Compound; Symmetry; System; Functional; Remark; ω_max(Γ) [1/cm]; experiment
Fe4MgNiO8; F-43m, #216; -; PET-OMat-S (machine-learned potential); without LO-TO splitting; 700; -
HfO2; P42/nmc; -; DFT-PBE; without LO-TO splitting; 652; HfO2 (monoclinic, P21/c): highest zone-centre phonon 774 cm⁻¹ (highest Raman-active mode, Raman spectroscopy)
ordered GaP0.5As0.5; R3m, #160; same cell size and shape as In2PAs; SevenNet-l3i5 (machine-learned potential); without LO-TO splitting; 249; -
HfSe2; -; 2D sheet; DFT-PBE; without LO-TO splitting; 221; -
AlAuCu2; Fm-3m, #225; 7.5 GPa; DFT-PBEsol; without LO-TO splitting; 266; -
zinc-blende TeZn; -; uniaxially strained by -3% along [110]; DFT-PBE; without LO-TO splitting; 174; unstrained TeZn (zinc blende, F-43m): highest zone-centre phonon 177 cm⁻¹ (single crystal, 300 K, off-resonance Raman)
AlZrCN; P4/mmm; +0.75% biaxial strain in the (001) plane; DFT-PBEsol; without LO-TO splitting; 617; -
C2SiTa; P3m1, #156; -; MACE-MPA-0 (machine-learned potential); without LO-TO splitting; 712; -